Simulation summary

At the PBE+rVV10L level, WCr2B3 in Amm2 (remark: doubtful: it includes the strain energy of another functional's geometry) shows a formation energy of -0.46 eV/atom.
At the SevenNet-l3i5 (machine-learned potential) level, PdFe in Pm-3m, #221 (remark: not the ground state) shows a volume of 14.5 Å³/atom.
According to GGA-PBE, PdPtGeSi in Pm, #6 has a shortest distance from Si to its first shell of neighbours of 2.423 Å and a longest distance from Si to its first shell of neighbours of 2.976 Å.
At the rVV10 level, WSnTe4 in P3m1 shows a volume of 30.4 Å³/atom.
At the GGA-PBE level, Y2CoAl8 in P4/mmm, #123 shows an elastic constant C33 of 181.8 GPa, an elastic constant C44 of 64.50 GPa, a Poisson's ratio (Hill average) of 0.191, a longitudinal speed of sound in a polycrystal of 6.806 km/s, a transverse speed of sound in a polycrystal of 4.205 km/s and an elastic Debye temperature of 526.3 K.
According to vdW-DF-C09, InGa7P5As3 in Cm has a hole mass (harmonic mean over directions) of 0.140 m_e.
According to LDA, layered Li2MnO3 (at 3 GPa) has a volume of 7.6 Å³/atom. In the lab, Li2MnO3 (C2/m) at ambient pressure shows a volume of 8.24 Å³/atom (diffraction).
According to GGA-PBEsol, ordered GaP0.25As0.75 in Amm2, #38 (+3% biaxial strain in the (001) plane, other dimensions held) (remark: without LO-TO splitting) has a highest zone-center phonon of 313 cm-1.
According to GGA-PBE, ScTaO4 (scandium orthotantalate) in Pc, #7 (-1% biaxial strain in the (010) plane) has a calculated smallest direct gap of 3.202 eV.
According to HSE06@PBE, Ba3SnTa2O9 in P-3m1, #164 has a calculated band gap of 2.62 eV.
According to rev-vdW-DF2, WTaSe2Te2 in P-6m2, #187 has a density of states within about 0.2 eV of the Fermi level of 0.548 states/eV per atom.
According to GGA-PBEsol, fcc nickel has a bulk modulus of 234 GPa. When it is measured, the bulk modulus is 186 GPa (300 K).
According to GGA-PBE, alpha-manganese monotelluride in P6_3/mmc, #194 (-3% biaxial strain in the (0001) plane) has a volume of 22.4 Å³/atom. Experiment gives unstrained MnTe (P63/mmc) a volume of 25.08 Å³/atom (diffraction).
At the GGA-PBEsol level, Co2P (dicobalt phosphide) in Fm-3m, #225 (on the lattice of Ir2P) shows a magnetic moment of 0.00 μB/atom.
According to GGA-PBEsol, MoV3Se8 in C2/m, #12 (-1.6% biaxial strain in the (001) plane) has a magnetic moment of 0.25 μB/atom.
According to GGA-PBE, Pb6S3Se2Te in P4/mmm, #123 (at 0.5 GPa) has a volume of 29.8 Å³/atom.